Computed values

crystal  symmetry  system  functional  result  observed
LaRu₂B₂  -  slab model of the (010) surface, thickness ≈ 9 Å, Y substituted for the outermost La  HSE06 hybrid DFT  N(E) within ~0.2 eV of EF 0.331 states/eV per atom  -
orthorhombic B₃Si  Imma  -  B1WC  computed largest energy gap near the Fermi level 2.255 eV; computed HOMO-LUMO energy gap ΔEHL 2.255 eV  band gap 2.0 eV (diffuse reflectance)
trigonal Ti₅NbAl₂C₄  P3m1  point defect Al_Ti[0] (site 3 of 5), 48 atoms/cell  r2SCAN meta-GGA  N(E) within ~0.4 eV of EF 0.293 states/eV per atom  -
tetragonal ScAgSe₂  P4̄2₁m  point defect V_Ag[0], 32 atoms/cell  r2SCAN meta-GGA  average outward relaxation of the first-neighbor shell around the defect -0.154 angstrom; largest atomic shift in the host crystal 0.411 angstrom  -
orthorhombic La₃Ga₄  Immm  -  SG4  average volume per atom 25.1 Å³ per atom  -
monoclinic Nb₂W₈Mo(1 0 0) surface  C2/m  15.6 Å slab  DFT (PBEsol)  E_vac − EF 3.94 eV  -
rhombohedral K₃Ag₃Sb₂  R3̄m  -  SevenNet-0+D3(BJ) (machine-learned potential)  average volume per atom 29.5 Å³ per atom  -
hexagonal TaNiSi(101̄0) surface  P6̄2m  5.3 Å slab  HSE06 hybrid DFT  N(E) within ~0.2 eV of EF 0.494 states/eV per atom  -